Calculated properties

[r2SCAN] AlInO₃ [No. 167]: crystallographic density D_x = 6.357 g/cm3, ⟨d_NN⟩ = 1.940 Å, unit-cell edge length a = 5.172 Å, lattice parameter c = 12.84 Å, mean distance d_avg of the 6 nearest atoms from the Al site = 1.909 Å
[LDA] ordered Cd₀.₂₅Zn₀.₇₅S [No. 156] (remark: without LO-TO splitting): highest phonon wavenumber at q = 0 (without LO–TO splitting) = 371 cm⁻¹
[r2SCAN] AgCu₂Ga [No. 216], lattice fixed to that of AgCu₂Al: theoretical electronic band gap = 0.00 eV
[SevenNet-0 (machine-learned potential)] MgHf2O5 [Cmcm] (remark: without LO-TO splitting): highest phonon wavenumber at q = 0 (without LO–TO splitting) = 689 cm⁻¹
[rev-vdW-DF2] FeNbO₂Se₂ [No. 10], AFM, alternating (010) planes: atomic volume = 16.6 Å³ per atom
[PET-MAD-S 1.6 (machine-learned potential)] HfZr2TiSi8 [Cm]: lowest zone-center optical phonon frequency (negative if imaginary) = 122.6 cm⁻¹
[LDA] vacancy-ordered double perovskite cesium chlorostannate [No. 225]: atomic volume = 27.6 Å³ per atom [lab value: volume = 30.97 Å³/atom (diffraction)]
[MACE-MPA-0 (machine-learned potential)] Mn₂ReCSn [No. 123]: lowest zone-center optical phonon frequency (negative if imaginary) = 49.94 cm⁻¹
[PBE] IrTiSi₄ [No. 166], at p = 2 GPa: atomic volume = 15.7 Å³ per atom
[PBE] KSrBr3 [P4/mbm]: incompressibility = 17 GPa
[rigid-ion Morse (force field)] Zr₆TiGeO₁₆ [No. 5] (remark: without LO-TO splitting): highest phonon wavenumber at q = 0 (without LO–TO splitting) = 912 cm⁻¹
[EAM (force field)] CuCoPtNi [No. 47], -0.75% equibiaxial strain in (100): atomic volume = 11.7 Å³ per atom
[PET-OMAD-S+D3(BJ) (machine-learned potential)] Mg₂ZnCl₆ [No. 12]: formation energy per atom = -1.74 eV per atom
[MACE-MPA-0+D3(BJ) (machine-learned potential)] SrCaZr₂O₆ [No. 99]: lowest zone-center optical phonon frequency (negative if imaginary) = -31.78 cm⁻¹
[r²SCAN+rVV10] CuSn₂ZnO₄ [No. 99], at p = 6 GPa: density of states within about 0.2 eV of the Fermi energy = 0.200 states/eV per atom
[PET-MAD-S 1.6 (machine-learned potential)] B₅N₃P₂ [No. 160]: arithmetic mean of the Voigt and Reuss shear moduli = 187.7 GPa, Hill-averaged Young's modulus = 446.3 GPa, elastic stiffness c11 = 429.2 GPa, elastic stiffness c12 = 122.8 GPa, elastic stiffness c13 = 95.63 GPa, elastic stiffness c33 = 700.7 GPa